Q: What does PW91 give for CoFeB2 (I-4m2, tetragonal)?
A: The calculated VBM–CBM gap is 0.0 eV.

Task: estimate the PBEsol result for Zn4Te3S (P-43m).
Answer: calculated VBM–CBM gap 1.0 eV

Q: What does r²SCAN+D3(BJ) give for CdAlS2Cl (P2/m) (at 4.5 GPa)?
A: The calculated VBM–CBM gap is 2.1 eV.

Task: estimate the PBEsol result for Al8Ni4Th (I4/mmm, tetragonal).
Answer: calculated VBM–CBM gap 0.0 eV

Task: estimate the LDA result for ScGeSbTe4 (R3m) (+2% biaxial strain in the (0001) plane, other dimensions held) (remark: doubtful: the gap is so narrow that the bands may be crossed or inverted).
Answer: calculated VBM–CBM gap 0.1 eV

Measurements on K3Sb (P63/mmc) find a band gap of 1.1 eV (α).
Q: What does PW91 give for K3Sb (P63/mmc)?
A: The calculated VBM–CBM gap is 0.5 eV.

Experiment gives Mg0.5Zn0.5O (alloy) a band gap of 4.5 eV (film).
Q: What does PBE0@PBE give for ZnMgO2 (R3m, rhombohedral) ((10-10) in-plane biaxial strain of +2%, no out-of-plane cell relaxation)?
A: The calculated VBM–CBM gap is 3.9 eV.

Q: What does HSEsol give for AlInScN3 (P21, monoclinic)?
A: The calculated VBM–CBM gap is 3.5 eV.

Q: What does LDA give for a free-standing 2D crystal of InScSe2Te (fixed ScAsSe2Te cell)?
A: The calculated VBM–CBM gap is 0.0 eV.

Q: What does PBE give for Zr2CoCu (Pm) (-0.75% uniaxial strain along [001])?
A: The calculated VBM–CBM gap is 0.0 eV.

Q: What does PBE give for BiSbO4 (Cmmm, orthorhombic) (+0.8% [001] uniaxial strain)?
A: The calculated VBM–CBM gap is 0.8 eV.

In experiments on unstrained ReW3 (A15, Pm-3n), the band gap is 0 eV (a metal, no gap).
Q: What does r2SCAN give for ReW3 (P2/m, monoclinic) (+2% biaxial strain parallel to (001))?
A: The calculated VBM–CBM gap is 0.0 eV.

Q: What does HSE06@PBE give for NbTaLi2O6 (R3, rhombohedral) (at 2.5 GPa)?
A: The calculated VBM–CBM gap is 6.0 eV.

Q: What does HSEsol give for ZrTe2 (Pa-3, cubic)?
A: The calculated VBM–CBM gap is 0.0 eV.

Task: estimate the GFN1-xTB (tight binding) result for B2NP (R3m, rhombohedral) (-2% biaxial strain parallel to (0001)).
Answer: calculated VBM–CBM gap 1.7 eV

Experiment gives InTe (tetragonal TlSe-type, I4/mcm) at ambient pressure a band gap of 0.4 eV (77 K, scanning tunnelling spectroscopy).
Q: What does PBE give for tetragonal InTe (I4/mcm, tetragonal) (at 8 GPa)?
A: The calculated VBM–CBM gap is 0.0 eV.